Comparing methods with experiment: C33

### stishovite (SiO2) (P42/mnm)
| source | value | notes |
|---|---|---|
| PBE | 691.4 GPa | calculated |
| PBEsol | 716.2 GPa | calculated |
| rigid-ion Morse (force field) | 601.7 GPa | calculated |
| LDA | 742.1 GPa | calculated |
| r2SCAN | 766.7 GPa | calculated |
| expt. | 776 GPa | stishovite (rutile structure), 298 K |
| expt. | 775 GPa | stishovite, Brillouin scattering |
| expt. | 762 GPa | single crystal, Brillouin scattering |

### LiIO3 (P63)
| source | value | notes |
|---|---|---|
| PBEsol | 58.91 GPa | calculated |
| PET-OMAD-S (machine-learned potential) | 59.2 GPa | calculated |
| r2SCAN | 56.4 GPa | calculated |
| expt. | 56.7 GPa | point group 6, single crystal |
| expt. | 57 GPa | α, hexagonal, single crystal, 293 K, ultrasonic |
| expt. | 55.9 GPa | α, single crystal, constant electric field |

### α-quartz SiO2
| source | value | notes |
|---|---|---|
| PBE | 89.46 GPa | calculated |
| r2SCAN | 106.5 GPa | calculated |
| PBEsol | 88.64 GPa | calculated |
| PET-OMAD-S (machine-learned potential) | 91.72 GPa | calculated |
| LDA | 126.1 GPa | calculated |
| expt. | 108 GPa | quartz, single crystal, 298 K, adiabatic |
| expt. | 106.1 GPa | quartz, single crystal |

### CaMoO4 (I41/a)
| source | value | notes |
|---|---|---|
| LDA | 145.6 GPa | calculated |
| PET-OMat-S+D3(BJ) (machine-learned potential) | 122.8 GPa | calculated |
| expt. | 126.5 GPa | single crystal |

### trigonal Se
| source | value | notes |
|---|---|---|
| PBE | 70.96 GPa | calculated |
| PET-MAD-S 1.6 (machine-learned potential) | 59.44 GPa | calculated |
| r2SCAN | 81.14 GPa | calculated |
| MS2 | 74.13 GPa | calculated |
| PET-MAD-S 1.6+D3(BJ) (machine-learned potential) | 68.3 GPa | calculated |
| expt. | 76.1 GPa | trigonal, single crystal, 298 K |
| expt. | 74.1 GPa | - |
| expt. | 83.6 GPa | at room temperature, on a single crystal |

### β-alumina (NaAl11O17)
| source | value | notes |
|---|---|---|
| AM05 | 259 GPa | calculated |
| rev-vdW-DF2 | 256 GPa | calculated |
| HSE06 | 276 GPa | calculated |
| rVV10 | 249 GPa | calculated |
| optB86b-vdW | 257 GPa | calculated |
| expt. | 230 GPa | beta alumina, single crystal, optical interferometry |

### hexagonal GeO2
| source | value | notes |
|---|---|---|
| MACE-MPA-0 (machine-learned potential) | 102.5 GPa | calculated |
| PBEsol | 102.8 GPa | calculated |
| PBE | 95.05 GPa | calculated |
| r2SCAN | 111.4 GPa | calculated |
| SevenNet-l3i5 (machine-learned potential) | 96.8 GPa | calculated |
| expt. | 118 GPa | single crystal, Brillouin scattering |
| expt. | 118.8 GPa | single crystal, Brillouin scattering |

### chalcopyrite AgGaSe2
| source | value | notes |
|---|---|---|
| SOGGA | 72.54 GPa | calculated |
| PBE | 57.37 GPa | calculated |
| r2SCAN | 66.8 GPa | calculated |
| PET-MAD-S 1.6+D3(BJ) (machine-learned potential) | 61.5 GPa | calculated |
| PBEsol | 70.97 GPa | calculated |
| expt. | 70.7 GPa | inelastic neutron scattering |